Q: What does DFT-PBE give for SnMoO4F2 in Pmmm (at 6 GPa)?
A: The length of lattice vector a is 3.805 Å, the b-axis length is 4.067 Å, the lattice constant c is 7.739 Å, the density ρ is 4.391 g/cm^3, the mean nearest-neighbor separation is 1.897 Å and the shortest F–neighbor distance in the first coordination shell is 2.033 Å.

Q: What does hybrid DFT (HSE06) give for a 2D slab of GeSe (germanium selenide) (both in-plane lattice constants changed by -0.5%) (remark: doubtful)?
A: The E<sub>vac</sub> − E<sub>VBM</sub> is 6.12 eV.

Q: What does EAM (force field) give for FeCo<sub>2</sub>Pt in P2/m (remark: without LO-TO splitting)?
A: The highest Γ-point phonon frequency is 279 cm⁻¹.

Task: estimate the DFT-PBE result for Na2WO4 in Fd-3m (+0.8% biaxial strain in the (001) plane).
Answer: density ρ 4.881 g/cm^3, mean nearest-neighbor separation 1.981 Å, shortest Na–neighbor distance in the first coordination shell 2.417 Å, distance from Na to its farthest first-shell neighbor 2.456 Å and ε<sub>⊥</sub> (normal to the (001) plane) -0.541 %

Q: What does PET-OMat-S (machine-learned potential) give for Hf<sub>2</sub>ZrTiO<sub>8</sub> in Cmmm (biaxial ε<sub>∥</sub> = -1.2%, (010) plane)?
A: The total energy per atom referenced to zero strain is 5.961 meV/atom and the average in-plane stress (σ<sub>xx</sub> + σ<sub>yy</sub>)/2 (tensile > 0) is -6.663 GPa.

Q: What does PET-MAD-S 1.6 (machine-learned potential) give for rock-salt strontium oxide in Fm-3m?
A: The cell volume per atom is 17.2 Å^3/atom.
As measured, SrO (Fm-3m) has a volume of 14.99 Å³/atom (diffraction).

Task: estimate the TPSS result for ScTaNO in P-6m2 (at the lattice parameters of ScTaCO).
Answer: calculated band-gap energy 0.00 eV

Q: What does DFT-PBE give for Al<sub>2</sub>S<sub>3</sub> (aluminum sulfide) in Cc (at the lattice parameters of Ga<sub>2</sub>S<sub>3</sub>)?
A: The lowest q = 0 optical phonon frequency ν<sub>opt</sub> (minus sign if imaginary) is 78.82 cm⁻¹.

Task: estimate the GLLB-SC result for PbZrO3 in Amm2 (+2% uniaxial strain along [010], other dimensions held).
Answer: calculated smallest direct gap 5.070 eV

Task: estimate the DFT-PBE result for Sc<sub>4</sub>InAlN<sub>6</sub> in C2/m (uniaxial strain ∥ [001]: -1%).
Answer: calculated smallest direct gap 1.107 eV

Q: What does PET-MAD-S 1.6+D3(BJ) (machine-learned potential) give for Hf<sub>3</sub>S<sub>4</sub>Se<sub>2</sub> in P-3m1 (33% unlike-species pairs, P-3m1 ordering)?
A: The bulk modulus K is 33 GPa.

Q: What does PET-OMat-S (machine-learned potential) give for Sc<sub>3</sub>Ga<sub>2</sub>N<sub>5</sub> in R-3m?
A: The cell volume per atom is 10.8 Å^3/atom.